Computed values

C2HgN2Se2 (C2/m) by r2SCAN+D4 → directional harmonic mean hole mass ⟨1/m_h*⟩⁻¹ 0.985 m_0
GeAt2 (P63mc) by GAM → directional harmonic mean hole mass ⟨1/m_h*⟩⁻¹ 1.157 m_0
Hf3Br2Cl4 (P3m1) by DFT (LDA) → directional harmonic mean hole mass ⟨1/m_h*⟩⁻¹ 0.554 m_0
SnMnLi2Se4 (I-4), +3% biaxial strain in the (110) plane by DFT-PBEsol (remark: doubtful) → directional harmonic mean hole mass ⟨1/m_h*⟩⁻¹ 1.084 m_0
RuC4O4 (Ibam) by DFT (LDA) → directional harmonic mean hole mass ⟨1/m_h*⟩⁻¹ 2.375 m_0
chalcopyrite SnCdP2, +5.4% shear strain between [110] and [001] by DFT-PBEsol (remark: doubtful: the gap is so narrow that the bands may be inverted) → directional harmonic mean hole mass ⟨1/m_h*⟩⁻¹ 0.076 m_0
Ga3BP4 (I-42m), at 3 GPa by MVS → directional harmonic mean hole mass ⟨1/m_h*⟩⁻¹ 0.277 m_0
cubic PbCsBr3, -0.5% uniaxial strain along [110] by DFT-PBEsol → directional harmonic mean hole mass ⟨1/m_h*⟩⁻¹ 0.130 m_0, strain energy per atom 0.048 meV per atom, σ (uniaxial, tension positive) -0.070 GPa [lab value: unstrained PbCsBr3 (Pnma): hole mass 0.24 m_e (single crystal, angle-resolved photoelectron spectroscopy)]
ordered Cd0.375Zn0.625S0.75Te0.25 (P3m1) by DFT-r2SCAN → directional harmonic mean hole mass ⟨1/m_h*⟩⁻¹ 0.332 m_0, modulus of rigidity (Hill average) 23.56 GPa, E_VRH 62.67 GPa, second-order elastic constant C11 93.64 GPa, second-order elastic constant C12 46.49 GPa
ordered BeSiSb0.5As1.5 (C2) by DFT-r2SCAN → directional harmonic mean hole mass ⟨1/m_h*⟩⁻¹ 0.210 m_0, median optical excitation energy 4.493 eV
SbGaO3 (R3m) by DFT-r2SCAN → directional harmonic mean hole mass ⟨1/m_h*⟩⁻¹ 1.595 m_0
Li2RbTlTe2 (P4mm) by DFT-r2SCAN (remark: doubtful) → directional harmonic mean hole mass ⟨1/m_h*⟩⁻¹ 0.513 m_0
Pb3ZnS4 (Pmn21) by DFT-r2SCAN → directional harmonic mean hole mass ⟨1/m_h*⟩⁻¹ 0.518 m_0
In2Zn5S8 (I-4m2), +0.8% uniaxial strain along [110] by DFT-r2SCAN → directional harmonic mean hole mass ⟨1/m_h*⟩⁻¹ 0.564 m_0
ordered Cd2Sn0.5Si0.5O4 (P2/m), at 6 GPa by optB88-vdW (remark: doubtful) → directional harmonic mean hole mass ⟨1/m_h*⟩⁻¹ 4.808 m_0
SnSi2O6 (C222), on the lattice of Si2GeO6 by DFT-PBEsol (remark: doubtful) → directional harmonic mean hole mass ⟨1/m_h*⟩⁻¹ 2.044 m_0
Mn3CaSiGe3O12 (R-3) by DFT-r2SCAN (remark: not the ground state; doubtful) → directional harmonic mean hole mass ⟨1/m_h*⟩⁻¹ 7.356 m_0
C14H12Br4 (P-1) by HSE06+D3 (remark: doubtful) → directional harmonic mean hole mass ⟨1/m_h*⟩⁻¹ 2.160 m_0
C10H4N4S4 (P21/c), at 2 GPa by DFT (LDA) (remark: doubtful) → directional harmonic mean hole mass ⟨1/m_h*⟩⁻¹ 1.094 m_0
AuAgLa2O4 (P-1) by DFT-PBEsol (remark: doubtful) → directional harmonic mean hole mass ⟨1/m_h*⟩⁻¹ 0.751 m_0
BiAsO4 (I41/amd) by DFT-PBEsol → directional harmonic mean hole mass ⟨1/m_h*⟩⁻¹ 0.773 m_0, modulus of rigidity (Hill average) 35.93 GPa, E_VRH 97.86 GPa, second-order elastic constant C11 192.8 GPa, second-order elastic constant C12 43.08 GPa, second-order elastic constant C13 86.66 GPa
BeCdPb2S4 (P3m1) by DFT-r2SCAN → directional harmonic mean hole mass ⟨1/m_h*⟩⁻¹ 1.256 m_0
B-Ta2O5 (C2/c), -3% uniaxial strain along [100] by AK13 (remark: doubtful) → directional harmonic mean hole mass ⟨1/m_h*⟩⁻¹ 4.219 m_0
ordered BaLaCuSe1.5S1.5 (Pm), +4.5% biaxial strain in the (001) plane, other dimensions held by DFT-r2SCAN (remark: doubtful) → directional harmonic mean hole mass ⟨1/m_h*⟩⁻¹ 2.425 m_0